DFT results

MACE-MPA-0 (machine-learned potential) gives PdZn (Pmmn, No. 59) a compression modulus of 105 GPa. rVV10 gives C₈H₉NOS (P1̄, No. 2) (under 3 GPa pressure) a hole eff. mass (directional harmonic avg.) of 2.056 m0. PET-MAD-S 1.6 (machine-learned potential) predicts that V₂C (P3̄m1, No. 164) has an E_f of -0.60 eV/atom. Measurements on V2C (phase not stated) find a formation enthalpy of -0.5092 eV/atom. DFT-r2SCAN gives rhombohedral LaCuO₃ (-1% [112̄0] uniaxial strain) a mean ε_trans of 0.354 %. rVV10 predicts that GeF₄ (C2/c, No. 15) (remark: doubtful: two programs disagree under rVV10) has a cell volume per atom of 14.3 Å^3/atom. As measured, GeF4 (I-43m) has a volume of 16.50 Å³/atom (diffraction). DFT-r2SCAN predicts that BaLaCuS2Se (Cmcm) has a theoretical energy gap of 1.57 eV. DFT-r2SCAN predicts that BaIr₂BAs (I4mm, No. 107) (+1.8% shear, axes [110] and [001]) has a density of states within about 0.2 eV of the Fermi energy of 0.274 states/eV per atom, a ΔE vs. the undeformed cell of 0.786 meV atom⁻¹ and a shear stress component of 0.715 GPa. DFT (LDA) predicts that monoclinic BaBiO₃ (C2/m, No. 12) (+3% [001] uniaxial strain) (remark: doubtful: the gap is so narrow that the bands may be crossed or inverted) has a theoretical energy gap of 0.10 eV. DFT-PBEsol gives SrCaGeO₄ (Cmcm, No. 63) a GH of 80.81 GPa, an E_VRH of 202.8 GPa, a Hill-averaged Poisson ratio of 0.255, a vL (polycrystal) of 6.942 km/s and a polycrystalline shear wave velocity of 3.982 km/s. PET-MAD-S 1.6 (machine-learned potential) predicts that La₂ScTe (Cmme, No. 67) has a cell volume per atom of 33.7 Å^3/atom. PBEsol+SOC predicts that Ir₄Mn (C2/m, No. 12) has a density of states within about 0.4 eV of the Fermi energy of 0.966 states/eV per atom, a largest on-site spin moment of 2.215 μ_B and a highest atom-resolved orbital moment mL in absolute value of 0.093 μ_B. DFT-HSE06 predicts that CoAgSn₆ (R3̄, No. 148) has a compression modulus of 60 GPa.